First-principles data

wurtzite zinc oxide (P63mc, #186), (10-10)-plane biaxial strain: -2% | HSE06 | calculated direct band gap: 2.518 eV | total energy per atom referenced to zero strain: 5.903 meV/atom | mean biaxial stress (tension positive): -3.930 GPa [lab value: unstrained ZnO (wurtzite, P63mc): band gap = 3.2 eV]
strontium metavanadate (C2/m, #12), (010)-plane biaxial strain: +2.4% | r2SCAN+D3(BJ) | total (electronic + ionic) dielectric constant: 18.8
ScY2MgAs (P4/mmm, #123) | SevenNet-0 (machine-learned potential) | lowest optical-branch frequency at the BZ center (negative for an imaginary mode): 39.11 cm⁻¹
AlCuV (I4mm, #107) | r2SCAN | ρ0λ within the basal plane: 11.12 10⁻¹⁶ Ω m² | product of resistivity and electron mean free path along the c direction: 23.59 10⁻¹⁶ Ω m²
IGZO (R3m, #160) | LDA | calculated direct band gap: 1.265 eV [lab value: InGaZnO4 (R-3m): band gap = 3.5 eV (single crystal)]
CdSnSSe (P-6m2) | PBEsol+U | cell volume per atom: 23.3 Å³/atom
Sc2ZrIn (P4/mmm), -1% biaxial strain in the (001) plane | PET-OMAD-S (machine-learned potential) (remark: doubtful: it relaxed to a cell whose proportions differ from the given one's by over 8%) | lowest optical-branch frequency at the BZ center (negative for an imaginary mode): 94.39 cm⁻¹
Ga3AlPBiAs2 (Pm, #6) | HSEsol+SOC | calculated band gap: 0.20 eV
PbB2HfS6 (R-3) | r2SCAN | cell volume per atom: 22.0 Å³/atom
W2O2I3Br5 (P1, #1) | r2SCAN (remark: doubtful: it includes the strain energy of another functional's geometry) | formation energy referenced to the I4 phases of WOBr4 and WOI4: 2.599 meV/atom
PbSn2SiO8 (C2/m, #12) | r2SCAN | me*: 0.22 m_e
W3Se2Te4 (P-6m2), -1.6% uniaxial strain along [0001] | rVV10 (remark: without LO-TO splitting) | highest phonon wavenumber at q = 0 (without LO–TO splitting): 273 cm⁻¹
lithium oxide (Fm-3m, #225), uniaxial [001] strain of +3% | PET-OMAD-S (machine-learned potential) (remark: without LO-TO splitting) | highest phonon wavenumber at q = 0 (without LO–TO splitting): 537 cm⁻¹ [lab value: unstrained Li2O (antifluorite, Fm-3m): highest zone-centre phonon = 520 cm⁻¹ (powder, Raman spectroscopy)]
CsAsO3 (Pmmn, #59) | PBEsol | ΔHf: -1.35 eV atom⁻¹
iridium(III) oxide (R-3c, #167) | PBEsol | me*: 2.25 m_e
TiIn2CaO6 (R3, #146), at 3 gigapascals | HSE06+BSE (remark: doubtful: the reference from which the result counts may be unsound) | electron–hole binding energy of the lowest direct excitonic state: 0.469 eV
Ba3O2S (P-3m1, #164) | PBEsol | Debye temperature from elastic wave velocities: 270.6 K
AlZn2Y (R-3m, #166) | HSE06 | calculated band gap: 0.00 eV
Be3Mg2CdSe6 (C2) | PBEsol | calculated band gap: 2.28 eV
1T-hafnium diselenide, at 3 gigapascals | HSE06+D3(BJ) | cell volume per atom: 22.0 Å³/atom
TiP-type zirconium monoarsenide (P63/mmc, #194), +5.4% shear, axes [11-20] and [0001] | r2SCAN | λ: 0.267 | 300 K electron mean free path: 7.081 nm
HfScMg (I4mm, #107) | PET-MAD-S 1.6 (machine-learned potential) | compression modulus: 55 GPa
palladium selenite (P21/m, #11), (001)-plane biaxial strain: -0.8% | r2SCAN0 | calculated band gap: 3.80 eV [lab value: PdSeO3 (P21/m): optical gap = 2.71 eV (nanostructure, 2 layers, UV-vis absorption)]
K2InLiTeSe (I212121) | PBEsol | lowest optical-branch frequency at the BZ center (negative for an imaginary mode): -102.0 cm⁻¹